| Compound | Space group | System | Theory | Volume [Å3/atom] | lab value |
|---|---|---|---|---|---|
| Mn6Fe7 | I4/mmm | - | r²SCAN | 12.9 | - |
| Ho2Mn2O7 | Fd-3m | - | r²SCAN+U | 10.9 | - |
| Ba(N3)2 | P21/m | - | HSE | 16.5 | - |
| MnFe8 | I4/mmm | - | r²SCAN | 11.9 | - |
| SrThBr6 | Pmma | - | r²SCAN+rVV10 | 29.8 | - |
| NaLa4S5 | I4/m | - | r²SCAN+U | 25.3 | - |
| Zr2CdN | P63/mmc | - | r²SCAN | 17.6 | - |
| Ag2SnSeS2 | Cmc21 | - | r²SCAN+rVV10 | 25.1 | - |
| MgTe | F-43m | - | r²SCAN | 34.0 | MgTe (P63mc): volume = 32.42 Å³/atom (diffraction) |
| Dy2Y2Ir3 | I213 | - | r²SCAN | 22.3 | - |
| Ca4MgPb3 | Im-3m | - | r²SCAN | 29.9 | - |
| rocksalt ScN | Fm-3m | - | r²SCAN+rVV10 | 11.3 | volume = 11.46 Å³/atom (diffraction) |
| Na6WP4 | P63mc | - | r²SCAN | 23.4 | - |
| Al2Te2O5(TeO3)2 | P1 | - | HSE | 18.6 | - |
| Ba2TiS4 | Pnma | - | r²SCAN+rVV10 | 27.2 | volume = 27.27 Å³/atom (diffraction) |
| SiTe | R3m | - | r²SCAN+D4 | 26.0 | - |
| Sc3InS6 | R3 | - | HSE | 21.4 | - |
| Fe2CuGe2 | Pnma | - | r²SCAN | 13.7 | Fe2CuGe2 (Pmma): volume = 13.39 Å³/atom (diffraction) |
| cubic Sc2O3 | Ia-3 | - | r²SCAN | 11.9 | volume = 11.80 Å³/atom (diffraction) |
| β-V4As3 | - | - | r²SCAN | 15.5 | volume = 15.09 Å³/atom (diffraction) |
| Hf4GaC2N | R-3m | spin polarization neglected | r²SCAN | 14.0 | - |
| Sc4NiIr2 | I4/mmm | - | r²SCAN | 18.0 | - |
| ScMoO2 | C2/c | - | r²SCAN+U | 14.0 | - |
| Mn2CrSbO6 | P21/c | - | r²SCAN | 10.6 | volume = 10.63 Å³/atom (300 K, diffraction) |